When Cs5LiSe3 (space group P-62m) (at 2 GPa) is calculated with HSE06@PBE, the calculated band gap E_g is 2.18 eV.

When unstrained Si3N4 (amorphous) is measured, the band gap is 5.0 eV (298 K). We ran PBEsol on willemite-II Si3N4 (space group I-43d) (+0.8% uniaxial strain along [001]) and found that its calculated band gap E_g is 3.80 eV.

We ran HSE06@PBE on KLiH2S2 (space group P-4m2) (at 8 GPa) and found that its calculated band gap E_g is 3.48 eV.

When SnPtS2Se2 (space group Pm) (at 4 GPa) is calculated with HSE06 (remark: doubtful: the step to a band edge, which was taken from another method's bands, may not hold here), the calculated band gap E_g is 0.40 eV.

We ran PBEsol on AlBNAs (space group P-6m2) (+2% uniaxial strain along [11-20]) and found that its calculated band gap E_g is 0.00 eV.

We ran PBE0@PBE on a two-dimensional (2D) nanosheet of NaAlI4 and found that its calculated band gap E_g is 3.41 eV.

We ran PBEsol on Sc2H3P3O9 (space group P63/m) (+3.6% biaxial strain in the (0001) plane, other dimensions held) and found that its calculated band gap E_g is 4.49 eV.

When Ga2SbAs3 (space group Imm2) is calculated with PBE, the calculated band gap E_g is 0.00 eV.

Experimentally, CsI (Pm-3m) has a band gap of 6.14 eV (at 9 K, by three-photon spectroscopy, on a single crystal). We ran PBEsol on CsI (space group Fm-3m) and found that its calculated band gap E_g is 3.91 eV.

In experiments on CuAl0.5Ga0.5O2 (alloy, R-3m), the band gap is 2.84 eV (optical absorption). When Cu2AlGaO4 (space group P-3m1) is calculated with GW (G₀W₀@PBE), the calculated band gap E_g is 2.31 eV.

We ran PBE on Mn2SeSO8 (space group Amm2) (+2% biaxial strain in the (001) plane, other dimensions held) and found that its calculated band gap E_g is 0.85 eV.

We ran HSE06 on spinel MnCr2S4 (remark: not the ground state) and found that its calculated band gap E_g is 1.87 eV.

We ran HSE06@PBE on WMoO6 (space group Pmn21) (+2% biaxial strain in the (010) plane, other dimensions held) and found that its calculated band gap E_g is 3.29 eV.

We ran rSCAN on BaZrTe3 (space group P63/mmc) and found that its calculated band gap E_g is 0.00 eV.

When HfZr3O8 (space group P1) is calculated with PBE0@PBE, the calculated band gap E_g is 6.35 eV.

As measured, SiC (F-43m) has a band gap of 2.36 eV (3C, approximate). We ran HSE06@PBE on 3C-SiC and found that its calculated band gap E_g is 2.26 eV.